First-principles data

Formula & Symmetry & System & Theory & Remark & Computed smallest direct gap [eV] & expt. \\
\hline
(010)-oriented Ta$_{2}$O$_{5}$ surface & Cmmm & d$_{slab}$ = 13.0 Å & HSE06@PBE & - & 3.869 & bulk Ta2O5 (Amm2): band gap 4.0 eV (powder, diffuse reflectance) \\
(001)-oriented HfO$_{2}$ surface & Pbca & d$_{slab}$ = 10.2 Å & GGA-PBEsol & - & 3.606 & bulk HfO2 (phase not stated): smallest direct gap 5.9 eV \\
(100)-oriented tetragonal SrTiO$_{3}$ surface & - & d$_{slab}$ = 5.5 Å & HSE & - & 4.799 & bulk SrTiO3 (perovskite, I4/mcm): band gap 3.26 eV (single crystal, 3 K, optical absorption) \\
InTe & R3m & atomically thin sheet, 2-layer-thick film & r2SCAN+D3(BJ) & - & 1.385 & InTe (P63/mmc): band gap 2.1 eV (film, 1 layer, scanning tunnelling spectroscopy) \\
2H-ZnSe & - & - & GLLB-SC & - & 2.428 & band gap 2.8 eV (wurtzite, 0 K, direct) \\
(11$\bar{2}$0)-oriented GeSi$_{2}$ surface & P3m1 & slab thickness 5.9 Å, H-passivated & HSE03 & - & 1.996 & - \\
(110)-oriented BPC$_{2}$ surface & P222$_{1}$ & d$_{slab}$ = 11.4 Å & GLLB-SC & - & 0.730 & - \\
Ge₃SSeTe & P3m1 & - & rev-vdW-DF2 & - & 0.539 & - \\
CdCl$_{2}$ & P$\bar{4}$m2 & atomically thin sheet, 3-layer-thick film & PBE+D3 & doubtful: the cell may not be fully relaxed & 3.250 & bulk CdCl2 (R-3m): band gap 6.4 eV (single crystal, near-normal-incidence reflectance) \\
(001)-oriented diamond cubic Si surface & - & slab thickness 4.1 Å, H-passivated & r²SCAN & - & 2.808 & bulk Si (Fd-3m): smallest direct gap 3.4 eV (300 K) \\
GaTaO4 & I41/amd & (110) surface, 9.1 Å film & GGA-PBEsol & - & 3.399 & - \\
(110)-oriented chalcopyrite CuInSe$_{2}$ surface & - & d$_{slab}$ = 6.2 Å & PBEsol+D3(BJ) & - & 0.910 & bulk CuInSe2 (I-42d): band gap 1.04 eV (298 K) \\
(0001)-oriented alpha-quartz GeO$_{2}$ surface & - & d$_{slab}$ = 9.6 Å & DFT-LDA & - & 3.252 & bulk GeO2 (hexagonal, quartz type, P3121): band gap 6.6 eV \\
3R-WS2 & R3m & - & GGA-PBE & - & 1.925 & smallest direct gap 2.06 eV (3R, 77 K, A exciton transition energy, exciton binding not added) \\
(100)-oriented ordered Hf$_{0.5}$Ti$_{0.5}$O$_{2}$ surface & I$\bar{4}$m2 & d$_{slab}$ = 7.8 Å & HSE03 & - & 4.554 & - \\
AlBN$_{2}$ & P3m1 & - & HSE06@PBE & - & 6.545 & - \\
Sb$_{2}$Se$_{3}$ & Pnma & atomically thin sheet, 1-layer slab & PBEsol+D3(BJ) & - & 0.891 & bulk Sb2Se3 (orthorhombic, Pnma): smallest direct gap 1.17 eV (298 K) \\
Mg5S3Se2 & R3m & (11-20) surface, 8.2 Å film & rSCAN & - & 3.534 & - \\
(10$\bar{1}$1)-oriented ilmenite-type MgGeO$_{3}$ surface & - & d$_{slab}$ = 8.2 Å & r²SCAN & - & 2.903 & bulk MgGeO3 (Pbca): optical gap 5.68 eV (polycrystal, 295 K, diffuse reflectance) \\
(11$\bar{2}$0)-oriented ordered ZnS$_{0.5}$Te$_{0.5}$ surface & R3m & d$_{slab}$ = 6.1 Å & GGA-PBEsol & - & 1.911 & - \\
ZnSb$_{2}$O$_{6}$ & P4$_{2}$/mnm & - & HSE06@PBE & - & 2.570 & band gap 3.35 eV (powder, UV-vis diffuse reflectance) \\
K$_{2}$S$_{3}$ & Cmc2$_{1}$ & - & GGA-PBE & - & 1.337 & - \\
(11$\bar{2}$0)-oriented ordered Cd$_{0.5}$Zn$_{0.5}$S surface & P3m1 & d$_{slab}$ = 4.0 Å & HSE06@PBE & - & 3.659 & - \\
Sc2CSe & R3m & (11-20) surface, 7.6 Å film & PBE0 & - & 2.418 & - \\